| crystal | symmetry | system | method | remark | result | observed |
|---|---|---|---|---|---|---|
| CaAuZn2 | R3m | - | DFT (LDA) | - | calculated band gap 0.00 eV | - |
| tetragonal TiIn$_3$ | No. 139 | - | DFT-HSE06 | without LO-TO splitting | highest zone-center phonon 201 cm⁻¹ | - |
| monoclinic Na$_5$CuO$_4$ | No. 12 | - | r²SCAN-L | doubtful | hole mass (harmonic mean over directions) 7.965 m_e | - |
| tetragonal Ti$_2$PdCu | No. 123 | - | MGGAC | - | density of states within about 0.2 eV of the Fermi level 1.291 states/eV per atom; mean Fermi velocity 2.508 10⁵ m/s | - |
| cubic AgCuSb | No. 216 | -4.5% biaxial strain in the (001) plane, other dimensions held | DFT-HSE06 | - | calculated band gap 0.00 eV | - |
| bismuthinite (Bi2S3) | Pnma | -2.4% uniaxial strain along [001], other dimensions held | DD-RSH-CAM+SOC | - | calculated band gap 1.36 eV | unstrained Bi2S3 (orthorhombic, Pnma): band gap = 1.3 eV |
| trigonal AlBP$_2$ | No. 156 | at 10 GPa | LC-ωPBE | doubtful: the step to a band edge, which was taken from another method's bands, may not hold here | calculated band gap 5.19 eV | - |
| monoclinic In$_2$SnI$_4$ | No. 12 | - | DFT-PBEsol | - | static dielectric constant 20.8 | - |
| rhombohedral CdMg$_2$Zn$_2$Se$_5$ | No. 160 | - | TASK | - | electron effective mass 0.20 electron masses | - |
| tetragonal ZrPtIn$_5$ | No. 123 | - | PET-MAD-S 1.6 (machine-learned potential) | - | bulk modulus 78 GPa | - |
| MgGeAs2 | I-42d | at 2 GPa | DFT-r2SCAN | without LO-TO splitting | highest zone-center phonon 307 cm⁻¹ | - |
| triclinic Mo$_8$CrW | No. 2 | - | DFT-PBEsol | - | bulk modulus 283 GPa | - |